DFT results

Calculations on the (110) surface of Mg$_{2}$RhAu in Fm$\bar{3}$m (4.5-Å-thick slab) with r2SCAN+SOC yield a work function of 3.9 eV. Calculations on CsAsH in C2/m with PET-OMAD-S (machine-learned potential) yield a Hill-averaged shear modulus G$_{H}$ of 6.46 GPa, a polycrystalline Young's modulus (Hill) of 15.82 GPa, a Hill-averaged Poisson ratio of 0.225, a polycrystalline longitudinal sound velocity of 2.103 km/s, a transverse acoustic velocity v$_{T}$ in polycrystalline form of 1.253 km/s and a Debye temperature from elastic constants of 135.8 K. Calculations on the (110) surface of HfSnS3Se in Imm2 (5.2 Å film) with HSE06 yield an average nearest-neighbor distance of 2.415 Å, a slab thickness between the outermost nuclei of 3.790 Å and a shortest interatomic contact of 2.369 Å. With HSE06, we obtain for the (010) surface of BaCaSn in Pnma (10.5 Å film) an electron affinity of 2.3 eV. With HSE06, we obtain for YB4 in P4/mbm a mean density of states in a window of roughly ±0.4 eV centred on E$_{F}$ of 0.091 states/eV per atom. With LDA (VWN), we obtain for a Sb substitutional on Sn in Pd$_{5}$SnP in P4/mmm (1 in every 4 substituted) a mean density of states in a window of roughly ±0.4 eV centred on E$_{F}$ of 0.439 states/eV per atom. In the lab, GaP (wurtzite, P63mc) shows a band gap of 2.13 eV (nanostructure, 4 K). Calculations on wurtzite GaP in P63mc with mBJ yield a calculated largest E$_{g}$ near the Fermi energy of 2.297 eV and a calculated occupied-unoccupied gap of 2.297 eV. When undoped SiC (8H, P63mc) is measured, the band gap is 2.86 eV (indirect, exciton gap). With r²SCAN, we obtain for an In substitutional on Si (site 3 of 4) in 8H-carborundum in P6$_{3}$mc (with 12.5% indium) a calculated largest E$_{g}$ near the Fermi energy of 0.264 eV and a calculated occupied-unoccupied gap of 0.000 eV. With r²SCAN, we obtain for MgBe3Te4 in P-43m a calculated electronic band gap of 2.5 eV. With r2SCAN-L, we obtain for Ga$_{2}$S$_{2}$Se in I4$_{1}$md a cell volume per atom of 25 A^3/atom. With HSE12, we obtain for YMn7O12 in Im-3, #204 (remark: not the ground state) a highest spin magnetic moment among all atomic sites of 3.707 μB. With HSE06, we obtain for MgCd$_{3}$Se$_{4}$ in P$\bar{4}$3m a Hill-averaged shear modulus G$_{H}$ of 16.76 GPa, a polycrystalline Young's modulus (Hill) of 45.26 GPa, an elastic stiffness constant C$_{11}$ of 63.36 GPa, an elastic stiffness constant C$_{12}$ of 43.95 GPa, an elastic stiffness constant C$_{44}$ of 24.17 GPa and a Hill-averaged Poisson ratio of 0.350. Calculations on a Pt substitutional on Ir (next to 8 Ir and 4 Ni) in Ir$_{3}$Ni$_{4}$ in I4/mmm (1 in every 15 substituted) with OFR2 yield a mean density of states in a window of roughly ±0.4 eV centred on E$_{F}$ of 1.534 states/eV per atom. With PBEsol, we obtain for a neutral Ag-site vacancy in Sr$_{3}$Ag$_{2}$Ga$_{7}$ in C2/m (36-atom cell, chemical potentials of the pure elements) an energy of formation of 0.6 eV. Calculations on the (10$\bar{1}$0) surface of La$_{2}$Ir in P$\bar{3}$m1 (14.6-Å-thick slab) with vdW-DF yield a γ$_{surf}$ of 1.0 J/m2. Calculations on the (11$\bar{2}$0) surface of Ba$_{2}$Pt in R$\bar{3}$m (13.5-Å-thick slab) with HSE06 yield a work function of 2.3 eV. With LDA, we obtain for a neutral W-on-Te antisite (site 3 of 3) in WMo$_{3}$Se$_{5}$Te$_{3}$ in Pm (24-atom cell, chemical potentials of the pure elements) (remark: doubtful: it includes the strain energy of another functional's geometry) an energy of formation of 5.4 eV. With PBEsol, we obtain for a Bi substitutional on Si (5-fold site) in Ca$_{2}$Pt$_{7}$GaSi$_{3}$ in I$\bar{4}$m2 (1 in every 6 substituted) an energy of substitution of 2.8 eV. Calculations on GaAl2P3 in P31m with PET-OMat-S (machine-learned potential) yield a formation energy from the elements of -0.6 eV atom⁻¹. With PBEsol, we obtain for a neutral Al-site vacancy in InAlBSb$_{3}$ in Imm2 (30-atom cell, chemical potentials of the pure elements) an energy of formation of 1.0 eV. With r²SCAN, we obtain for a neutral O-site vacancy in MgLaNO in Pmc2$_{1}$ (32-atom cell, chemical potentials of the pure elements) an energy of formation of 6.3 eV. Calculations on a neutral Fe-site vacancy in TiFeCoGa in F$\bar{4}$3m (32-atom cell, chemical potentials of the pure elements) with r²SCAN yield an energy of formation of 0.6 eV. Calculations on MnFeAl$_{2}$ in I$\bar{4}$m2 with PBEsol+DMFT yield a largest persistent d-electron local moment in the paramagnet of 2.703 μB and an instantaneous d-shell moment (maximum over sites) of 3.057 μB. With TASK, we obtain for the (110) surface of chalcopyrite CuBSe$_{2}$ (5.6-Å-thick slab) an electron affinity of 3.8 eV. With LDA, we obtain for the (101) surface of AgPbSeF in P4/nmm (11.2 Å film) (remark: doubtful: it includes the strain energy of another functional's geometry) a γ$_{surf}$ of 0.6 J/m2. Calculations on C substituting for S (site 3 of 4) in 6R-TaS2 in R3m (1 in 16) with vdW-DF-C09 (remark: doubtful: it includes the strain energy of another functional's geometry) yield an energy of substitution of 3.9 eV. Calculations on Mg$_{3}$CdCu$_{6}$Si$_{2}$ in P3m1 with r²SCAN yield a ΔH$_{mix}$ relative to Mg$_{2}$Cu$_{3}$Si (P63/mmc) and Cd$_{2}$Cu$_{3}$Si (P63/mmc) of -6.372 meV per atom. With rVV10, we obtain for a Hg substitutional on Sb (next to 6 Te) in GeSb$_{4}$STe$_{6}$ in P$\bar{3}$m1 (1 in every 16 substituted) a calculated largest E$_{g}$ near the Fermi energy of 0.303 eV and a calculated occupied-unoccupied gap of 0.000 eV. With HSE06, we obtain for tantalum monoarsenide in Cmcm a mean density of states in a window of roughly ±0.4 eV centred on E$_{F}$ of 0.367 states/eV per atom. With PBEsol, we obtain for a neutral H interstitial defect in NbSi in P2$_{1}$3 (32-atom supercell) a mean density of states in a window of roughly ±0.4 eV centred on E$_{F}$ of 0.463 states/eV per atom. Calculations on BeHg$_{4}$Se$_{3}$S$_{2}$ in Imm2 with HSE06 yield a calculated electronic band gap of 0.4 eV. Calculations on the (100) surface of Ba$_{2}$AgSbO$_{6}$ in I4/m (5.6-Å-thick slab) with HSE06 yield a γ$_{surf}$ of 0.8 J/m2.